Computed values

crystal  space group  system  method  remark  calculated VBM–CBM gap [eV]  expt.
CaMn₂Bi₂  P2₁/m  -  DFT-HSE06  not the ground state; doubtful: it relaxed to a cell whose proportions differ from the given one's by over 8%  0.00  -
Lu3YO6  P3m1  -  DFT-HSE06  -  5.67  -
Sc₃Ni₂Zn  P4/mmm  biaxial ε_∥ = -1.2%, (100) plane  DFT-r2SCAN  -  0.00  -
A15-type V₃Ge  -  shear strain of +3.6% between the [001] and [110] directions  HSEsol  -  0.00  unstrained V3Ge (Pm-3n): band gap 0 eV (a metal, no gap)
Ru2B  Pnnm  -  DFT-HSE06  -  0.00  -
3R-molybdenum ditelluride  -  biaxial ε_∥ = +1.5%, (0001) plane  rev-vdW-DF2  -  0.61  unstrained MoTe2 (P63/mmc): band gap 1.0 eV (single crystal, resistivity versus temperature)
barium nitride hydride (Ba₂NH)  P-3m1  -  rVV10  -  1.59  -
TaGaP  P4/nmm  lattice parameters set to TaSiP values  DFT-r2SCAN  -  0.00  -
In₄Ga₃P₇  R3m  lattice parameters set to In₄Ga₃As₇ values  HISS  -  1.21  -
AlSeCl7  P1  at 4 GPa  r²SCAN0  -  4.97  -
YIr2Ga2  I4/mmm  -  DFT-HSE06  -  0.00  -
Au₂CdSiS₄  Pmn2₁  lattice parameters set to Au₂ZnSiS₄ values  DFT-r2SCAN  -  1.65  -
InAl4P4Sb  R3m  +3% uniaxial strain along [11-20], other dimensions held  DFT (LDA)  -  0.17  -
BaBi₂Te₄  R-3m  -  DFT-HSE06  -  1.00  -
Hf₂V₃Cu  R-3m  -  HSEsol+SOC  -  0.00  -
CoAsO₄  C2/m  biaxially strained by +2.4% in the (100) plane, cell otherwise fixed  HSE06+D3(BJ)  -  4.06  -